Simulation summary

- GaAlAsSb in Pmc2<sub>1</sub>: SCAN0 cell volume per atom 25.3 Å³/atom
- Ta<sub>3</sub>Nb<sub>2</sub> in I4/mmm: PET-OMat-S (machine-learned potential) cell volume per atom 18.3 Å³/atom
- GeSn<sub>9</sub> in R3m: DFT (r2SCAN) cell volume per atom 34.1 Å³/atom
- K4SeSO6 in P3m1: r2SCAN+D3(BJ) cell volume per atom 18.0 Å³/atom
- ZrSi2-type HfSi<sub>2</sub>, (010)-plane biaxial strain: +1.5%: r2SCAN+rVV10+SOC cell volume per atom 16.3 Å³/atom; vs observed: unstrained HfSi2 (Cmcm): volume = 16.23 Å³/atom (diffraction)
- RuPt<sub>3</sub> in Pm-3m: DFT-LDA cell volume per atom 14.3 Å³/atom
- Ge<sub>2</sub>S<sub>3</sub>Te in P3m1: r2SCAN+rVV10 cell volume per atom 21.8 Å³/atom
- CsCuSe in Cmcm, under uniaxial strain of +2.4% in the [100] direction: MACE-MPA-0+D3(BJ) (machine-learned potential) cell volume per atom 35.7 Å³/atom
- La<sub>5</sub>P<sub>4</sub>As in Immm: hybrid DFT (HSE06) cell volume per atom 28.0 Å³/atom
- Ni<sub>2</sub>AlSi<sub>2</sub> in P-3m1: optB86b-vdW cell volume per atom 12.8 Å³/atom
- Mg2CdHgZnSe5 in Cm: SevenNet-l3i5 (machine-learned potential) cell volume per atom 27.6 Å³/atom
- Cu<sub>3</sub>O in P-31m, external pressure of 6 GPa: DFT (r2SCAN) cell volume per atom 10.4 Å³/atom